Simulation summary

In the lab, MgGeO3 (R-3) shows a volume of 9.67 Å³/atom (diffraction). According to r2SCAN, at 300 K with vibrations, ilmenite-type MgGeO3 in R-3 has a phonon-corrected volume V at 300 K from the r2SCAN meta-GGA of 9.82 Å^3/atom.
Measurements on CdS (F-43m) find a volume of 24.81 Å³/atom (diffraction). At the r2SCAN, at 300 K with vibrations level, CdS in P63mc shows a phonon-corrected volume V at 300 K from the r2SCAN meta-GGA of 25.52 Å^3/atom.
According to r2SCAN, at 300 K with vibrations, Sc5Si2Te2 in No. 63 has a phonon-corrected volume V at 300 K from the r2SCAN meta-GGA of 22.82 Å^3/atom.
According to r2SCAN, at 300 K with vibrations, Sc3NiSi3 in No. 12 has a phonon-corrected volume V at 300 K from the r2SCAN meta-GGA of 16.85 Å^3/atom.
According to r2SCAN, at 300 K with vibrations, Si3C in No. 115 has a phonon-corrected volume V at 300 K from the r2SCAN meta-GGA of 14.80 Å^3/atom.
At the r2SCAN, at 300 K with vibrations level, Lu2RuCu3Si4 in No. 115 shows a phonon-corrected volume V at 300 K from the r2SCAN meta-GGA of 15.40 Å^3/atom.
According to r2SCAN, at 300 K with vibrations, Cu2AlS3 in No. 9 has a phonon-corrected volume V at 300 K from the r2SCAN meta-GGA of 18.28 Å^3/atom.
According to r2SCAN, at 300 K with vibrations, ErNiRh2B in No. 123 has a phonon-corrected volume V at 300 K from the r2SCAN meta-GGA of 13.76 Å^3/atom.
At the r2SCAN, at 300 K with vibrations level, Hf8C5 in No. 166 shows a phonon-corrected volume V at 300 K from the r2SCAN meta-GGA of 15.34 Å^3/atom.
According to r2SCAN, at 300 K with vibrations, Nb5Si3B in P63/mcm has a phonon-corrected volume V at 300 K from the r2SCAN meta-GGA of 14.89 Å^3/atom.
When LaB6 (Pm-3m) is measured, the volume is 10.26 Å³/atom (diffraction). At the r2SCAN, at 300 K with vibrations level, LaB6 in No. 221 shows a phonon-corrected volume V at 300 K from the r2SCAN meta-GGA of 10.36 Å^3/atom.
At the r2SCAN, at 300 K with vibrations level, Sc2Al in No. 194 shows a phonon-corrected volume V at 300 K from the r2SCAN meta-GGA of 21.52 Å^3/atom.
At the r2SCAN, at 300 K with vibrations level, La2RuRh4B4 in No. 69 shows a phonon-corrected volume V at 300 K from the r2SCAN meta-GGA of 14.36 Å^3/atom.
At the r2SCAN, at 300 K with vibrations level, Zn3BeS4 in No. 121 shows a phonon-corrected volume V at 300 K from the r2SCAN meta-GGA of 18.33 Å^3/atom.
According to r2SCAN, at 300 K with vibrations, FeCo2 in No. 123 has a phonon-corrected volume V at 300 K from the r2SCAN meta-GGA of 11.37 Å^3/atom.
According to r2SCAN, at 300 K with vibrations, Y4Ir3Ge in No. 25 has a phonon-corrected volume V at 300 K from the r2SCAN meta-GGA of 22.10 Å^3/atom.
According to r2SCAN, at 300 K with vibrations, FeCoSi2 in No. 4 has a phonon-corrected volume V at 300 K from the r2SCAN meta-GGA of 10.81 Å^3/atom.
At the r2SCAN, at 300 K with vibrations level, Th6Cd23 in Fm-3m shows a phonon-corrected volume V at 300 K from the r2SCAN meta-GGA of 24.15 Å^3/atom.
At the r2SCAN, at 300 K with vibrations level, Zr2Co2Ga in No. 71 shows a phonon-corrected volume V at 300 K from the r2SCAN meta-GGA of 16.13 Å^3/atom.
When Li4Sr3Ge2N6 (C2/m) is measured, the volume is 12.94 Å³/atom (diffraction). At the r2SCAN, at 300 K with vibrations level, Li4Sr3Ge2N6 in No. 12 shows a phonon-corrected volume V at 300 K from the r2SCAN meta-GGA of 13.14 Å^3/atom.
According to r2SCAN, at 300 K with vibrations, LaTi4Se8 in No. 166 has a phonon-corrected volume V at 300 K from the r2SCAN meta-GGA of 25.49 Å^3/atom.
At the r2SCAN, at 300 K with vibrations level, La2MnPd9 in No. 123 shows a phonon-corrected volume V at 300 K from the r2SCAN meta-GGA of 17.61 Å^3/atom.
According to r2SCAN+rVV10, at 300 K with vibrations, Zr3Ag4Zn2 in No. 66 has a phonon-corrected volume V at 300 K from the r2SCAN meta-GGA of 17.87 Å^3/atom.
According to r2SCAN+rVV10, at 300 K with vibrations, ZnAl2GeN4 in No. 31 has a phonon-corrected volume V at 300 K from the r2SCAN meta-GGA of 10.92 Å^3/atom.